Compound  Space group  System  Method  Result  measured
NaTiS2  P-3m1, #164  10 GPa  r²SCAN  unit-cell edge length a 3.379 Å; unit-cell parameter c 6.523 Å; ρ_calc 3.474 g cm⁻³; avg. NN distance rNN 2.485 Å; shortest Ti–X distance (X in the first shell) 2.423 Å; maximum distance from Ti to its first-shell neighbors 2.423 Å  -
SrAgAs  P-6m2, #187  -  r²SCAN  unit-cell edge length a 4.491 Å; unit-cell parameter c 4.350 Å; ρ_calc 5.908 g cm⁻³; avg. NN distance rNN 2.857 Å; shortest Ag–X distance (X any atom) 2.593 Å  -
Ce2Se2BrCl  P-4m2  -  PBEsol  unit-cell edge length a 4.323 Å; unit-cell parameter c 7.785 Å; ρ_calc 6.319 g cm⁻³; avg. NN distance rNN 2.947 Å; shortest Se–X distance (X in the first shell) 2.920 Å; maximum distance from Se to its first-shell neighbors 3.775 Å  -
β-InSe  -  -  HSE06+D3  unit-cell edge length a 4.027 Å; unit-cell parameter c 17.21 Å; ρ_calc 5.326 g cm⁻³; avg. NN distance rNN 2.639 Å; shortest In–X distance (X in the first shell) 2.639 Å; maximum distance from In to its first-shell neighbors 2.789 Å  a = 4, c = 16.62 Å (β, exfoliated flakes, X-ray diffraction), density 5.55 g/cm³ (hexagonal)
SnPb5S3TeSe2  Cm  -  r²SCAN  unit-cell edge length a 22.50 Å; lattice constant b 4.315 Å; unit-cell parameter c 7.549 Å; ρ_calc 7.370 g cm⁻³; avg. NN distance rNN 2.923 Å; β angle of the conventional unit cell 109.2 deg  -
Ca2AuO2Cl  R-3m, #166  -2% biaxial strain parallel to (0001)  HSE06  unit-cell edge length a 3.688 Å; unit-cell parameter c 28.33 Å; ρ_calc 5.144 g cm⁻³; avg. NN distance rNN 2.242 Å; shortest Ca–X distance (X in the first shell) 2.219 Å; maximum distance from Ca to its first-shell neighbors 2.219 Å  -
Y2O2Te  I4/mmm  +1% biaxial strain in the (110) plane  r²SCAN  unit-cell edge length a 3.934 Å; unit-cell parameter c 12.59 Å; ρ_calc 5.753 g cm⁻³; avg. NN distance rNN 2.486 Å; shortest Y–X distance (X in the first shell) 2.246 Å; maximum distance from Y to its first-shell neighbors 2.246 Å  -
thortveitite-type Co2P2O7  -  -  r²SCAN  unit-cell edge length a 6.506 Å; lattice constant b 8.333 Å; unit-cell parameter c 4.471 Å; ρ_calc 4.104 g cm⁻³; avg. NN distance rNN 1.622 Å; β angle of the conventional unit cell 103.0 deg  -
Li14P2N6O3  P-3, #147  +2.4% biaxial strain parallel to (0001)  r²SCAN  unit-cell edge length a 5.760 Å; unit-cell parameter c 7.846 Å; ρ_calc 2.144 g cm⁻³; avg. NN distance rNN 1.865 Å; shortest O–X distance (X in the first shell) 1.751 Å; maximum distance from O to its first-shell neighbors 2.036 Å  unstrained Li14P2N6O3 (P-3): a = 5.688, c = 8.085 Å (powder X-ray diffraction)
Sn5Ge4Si  Cm, #8  -  r²SCAN  unit-cell edge length a 14.24 Å; lattice constant b 4.318 Å; unit-cell parameter c 10.56 Å; ρ_calc 5.340 g cm⁻³; avg. NN distance rNN 2.557 Å; β angle of the conventional unit cell 119.1 deg  -
Ti3C2N  Immm, #71  -  r²SCAN  unit-cell edge length a 3.040 Å; lattice constant b 4.294 Å; unit-cell parameter c 9.133 Å; ρ_calc 5.059 g cm⁻³; avg. NN distance rNN 2.144 Å; shortest C–X distance (X in the first shell) 2.143 Å  -
CoFeBi2O8  Cmmm  at 1.5 GPa  r²SCAN  unit-cell edge length a 6.495 Å; lattice constant b 6.511 Å; unit-cell parameter c 6.556 Å; ρ_calc 7.915 g cm⁻³; avg. NN distance rNN 1.923 Å; shortest Co–X distance (X in the first shell) 1.866 Å  -